Task: estimate the PBEsol+DMFT at 600 K with a fixed double counting result for orthorhombic ZrFeSi [Pnma] (double counting: fixed, kelvin: 600).
Answer: magnetic ions' share of the states at the poorer edge of the gap by DMFT, taken as 0 if there is no gap or a wide band sets it 0.0 %

Task: estimate the r²SCAN result for ZrNi4Sb [F-43m].
Answer: magnetic moment 0.18 μB per atom

Q: What does r²SCAN give for hexagonal EuCdSi [P-6m2]?
A: The volume is 25.2 Å³ per atom.

Q: What does r2SCAN+U give for monoclinic K14Co8O23 [Cm]?
A: The volume is 17.2 Å³ per atom.

Task: estimate the r2SCAN+rVV10 result for RbScTe2 [P-3m1].
Answer: volume 33.9 Å³ per atom

Q: What does r²SCAN give for CaEuAlO4 [I4mm]?
A: The density is 5.84 g/cm³, the energy above competing phases is 19 meV/atom and the cohesive energy is 6.00 eV/atom.

Task: estimate the HSE06 result for tetragonal Ru3Ga2Ge3 [P-4n2].
Answer: calculated band gap 0.91 eV

Q: What does HSE06 give for Cs2AgAlF6 [Fm-3m]?
A: The calculated least direct gap is 5.70 eV.

Q: What does r2SCAN+U+rVV10 give for monoclinic Rb2CoI4 [P2_1/m]?
A: The formation energy is -1.13 eV per atom.

As measured, HgS (cinnabar, P3121) has a density of 8.1 g/cm³. As measured, HgS (phase not stated) has a cohesive energy of 398.3 kJ/mol, or 2.064 eV per atom (enthalpy of atomisation at 298.15 K).
Q: What does GGA-PBE give for hexagonal HgS (mercury(II) sulfide) [P6_3/mmc]?
A: The density is 8.80 g/cm³, the energy above competing phases is 302 meV/atom, the cohesive energy is 1.47 eV/atom and the states at Fermi level is 0.41 per eV per atom.

Task: estimate the GGA-PBE result for trigonal TiFeCo2Al2 [P3m1].
Answer: calculated band gap 0.00 eV

Experimentally, CrO(OH) (bracewellite, Pnma) has a density of 4.286 g/cm³ (calculated from X-ray cell).
Task: estimate the r2SCAN+U result for CrO(OH) [Pmn21].
Answer: density 4.51 g/cm³ and energy above competing phases -12 meV/atom

Q: What does r²SCAN give for orthorhombic NbRe2B6 [Cmcm]?
A: The magnetic moment is 0.00 μB per atom.

Q: What does the Hubbard-I limit (on PBEsol, with multiplets scaled to measurement) give for rhombohedral EuBO3 (europium(III) borate) [R-3c]?
A: The charge-transfer energy from the filled bands to the 4f shell is 3.1 eV and the valence of the lanthanide in the Hubbard-I limit is 3.

Task: estimate the r²SCAN result for orthorhombic Ca2BeP2 [Ibam].
Answer: electronic permittivity by r2SCAN 8.13

Task: estimate the HSE06 result for triclinic TiNb2Br6 [P1].
Answer: calculated band gap 1.31 eV